formula, symmetry, case, method, calculated Eg^dir [eV], lab value
SnAs, R3m, "sheet, 1 layer", HSE06+D3(BJ), 1.958, -
HfO2, Pbcn, "(100) face, thickness t = 9.8 Å", r2SCAN meta-GGA, 4.602, "bulk HfO2 (monoclinic, P21/c): smallest direct gap = 5.61 eV (powder, 300 K, diffuse reflectance)"
In2TiF6, C2/m, "(010) surface, 11.3 Å film", HSEsol, 2.279, -
Bi2UO6, P-3m1, "(11-20) face, thickness t = 7.7 Å", HSEsol, 3.076, -
Hf2S3Te, C2/m, "isolated sheet, thickness 1 layer", r2SCAN meta-GGA, 0.413, -
IrKS2, P-3m1, "(11-20) face, thickness t = 3.7 Å", GGA-PBEsol, 0.440, -
YGe2NbO6, Amm2, "(010) face, thickness t = 12.4 Å", HSE06 hybrid DFT, 3.881, -
Sn2Pb2S3Se, R-3m, -, HSE06 hybrid DFT, 0.230, -
RhPoBr, C2/m, "isolated sheet, 2-layer stack", HSE12, 2.177, -
AlIn2N2As, Imm2, "(100) face, thickness t = 9.2 Å", HSE06 hybrid DFT, 1.480, -
SrCuInSe3, P21/m, "(010) surface, 4.0 Å film", HSE06 hybrid DFT, 2.566, -
InHg2Se, C2/m, "(110) face, thickness t = 3.9 Å", GGA-PBEsol, 0.770, -
HfBa2Se4, I4/mmm, -, r²SCAN+D3(BJ), 0.978, -
AlGa3PSb3, P3m1, "(11-20) face, thickness t = 6.3 Å", HISS+SOC, 1.174, -
Sr2SbSnP, P2_1/m, "(010) face, thickness t = 4.4 Å", GGA-PBEsol, 0.562, -
LiSrP, P63/mmc, "(11-20) surface, 6.5 Å film", HSE06 hybrid DFT, 1.124, -
Cd4MgSe5, -, "(010)-oriented slab, ≈9-Å-thick layer, film plane {110} in the underlying cubic frame", HSE06 hybrid DFT, 2.547, -
SnMgNa2Se4, I-4, "(100) face, thickness t = 6.9 Å", HISS, 3.149, -
CsS3, P-1, "(010) surface, 9.1 Å film", HSE06 hybrid DFT, 2.976, -
AlGaNP, Pmc2_1, "(110) face, thickness t = 12.1 Å", r2SCAN meta-GGA, 1.568, -
AuScBaTe3, P2_1/m, "(010) face, thickness t = 13.0 Å", GGA-PBEsol, 0.862, -
BiCuS2, Fdd2, "(100) face, thickness t = 7.6 Å", HSE06 hybrid DFT, 1.683, bulk BiCuS2 (Pnma): band gap = 1.65 eV (approximate value)
Al5P3As2, C2, "(100) face, thickness t = 8.8 Å", HSE06 hybrid DFT, 1.212, -
CaMgF4, -, "(001) film, about 8 Å thick (on the ordered crystal's own axes), with Br for the outermost F", HSEsol, 5.798, -
Bi4S5Se, C2/m, -, HSE06 hybrid DFT, 1.169, -
MoSnIn2O8, Cmmm, -, LAK, 1.742, -
PbBa2F6, Immm, "(001) face, thickness t = 6.4 Å", HSE06 hybrid DFT, 6.186, -
In4PAs3, Cm, "(010) face, thickness t = 10.7 Å", HSE06 hybrid DFT, 1.391, -
scheelite-type TcKO4, -, -, HSE06 hybrid DFT, 4.771, -
Ca4N2BrI, R-3m, "(11-20) face, thickness t = 3.7 Å", r²SCAN+rVV10+SOC, 1.601, -
PdP2S6, C2, "isolated sheet, 3-layer stack", r2SCAN meta-GGA, 1.089, -
Al2PAs, I-42d, "(110) face, thickness t = 9.8 Å", HISS, 2.202, -